Crystal, Space group, System, Functional, Remark, Result, lab value
ordered GaP0.5Sb0.5, -, "film with its surfaces parallel to the (010) planes, t_film ≈ 7 Å, surface ∥ parent {11-20}_hex", LDA, -, work function 4.75 eV, -
Ti4Ru, R-3m, -, GGA-PBEsol, -, elastic constant C33 270.8 GPa; elastic constant C44 68.79 GPa; Poisson's ratio (Hill average) 0.302; longitudinal speed of sound in a polycrystal 6.213 km/s; transverse speed of sound in a polycrystal 3.310 km/s; elastic Debye temperature 441.9 K, -
Ca2Rh3Ni, R-3m, "substitutional Pt on the Ni site, 1 out of 4", LDA, -, density of states within about 0.4 eV of the Fermi level 0.941 states/eV per atom, -
Sr2Sc2Ag2Te3Se3, Amm2, -, r²SCAN, -, density 5.657 g/cm³; mean distance to the nearest neighbour 2.780 Å; lattice constant a 10.85 Å; lattice constant b 4.218 Å; lattice constant c 14.12 Å; mean distance from Te to its 3 nearest neighbours 2.895 Å, -
BaCu2P2(100), P4/nmm, 6.3 Å thick film, GGA-PBEsol, -, surface energy 0.83 J/m², -
SrCaMg8Ge6, I4/mmm, -, rVV10, doubtful: it includes the strain energy of another functional's geometry, formation energy -0.33 eV per atom, -
Ca2RhPdSn4, Amm2, "neutral Rh-on-Sn antisite (next to 5 Ca, 2 Pd, 1 Rh and 4 Sn), 32-atom cell", r²SCAN, -, density of states within about 0.4 eV of the Fermi level 0.405 states/eV per atom, -
ZrO2, C2/m, "(010) surface, 7.4 Å film", vdW-DF3-opt1, -, calculated smallest direct gap 3.525 eV, "bulk ZrO2 (monoclinic, P21/c): smallest direct gap = 5.3 eV (electron energy loss spectroscopy)"